Simulation summary

| formula | space group | system | method | remark | result | expt. |
|---|---|---|---|---|---|---|
| Pb3HgSe4 | #166 | - | DFT-PBE | doubtful: the cell is unstable against strain in DFT | C11 40.01 GPa; C12 69.91 GPa; C13 37.65 GPa; C33 68.18 GPa; C44 -36.18 GPa | - |
| Cs2IBr | #225 | under biaxial strain of -1.6% in the (001) plane | DFT-PBEsol | - | ρ 4.730 g/cm^3; mean distance to the closest neighbouring atom 3.778 Å; shortest I nearest-neighbour distance 3.778 Å; maximum distance from I to its first-shell neighbors 3.778 Å; (001) out-of-plane strain 0.954 % | - |
| Mg3SbBi | #156 | under biaxial strain of +0.8% in the (0001) plane | DFT-PBEsol | - | average volume per atom 26.9 A^3/atom | - |
| SiGe5N8 | Pm | +1.6% uniaxial strain along [010] | PET-OMAD-S (machine-learned potential) | - | average volume per atom 12.1 A^3/atom | - |
| alpha-MoSi2 | I4/mmm | - | DFT-r2SCAN | - | formation energy per atom -0.47 eV per atom | formation enthalpy = -131 kJ/mol (298 K, thermochemical tables) |
| alpha-GeTe | #160 | - | DFT-PBEsol | - | lowest ω_opt(Γ) (< 0 if imaginary) 74.06 1/cm | - |
| TiNbO4 | #65 | under uniaxial strain of +1% in the [001] direction | DFT-PBE | - | electronic density of states near the Fermi level (within about 0.2 eV) 0.632 states/eV per atom; energy relative to the unstrained structure 0.919 meV/atom; applied uniaxial stress (σ > 0 for tension) 2.535 GPa | - |
| Pt2Se3Te | #156 | under biaxial strain of -2.4% in the (0001) plane | rev-vdW-DF2 | - | theoretical band gap 0.00 eV | - |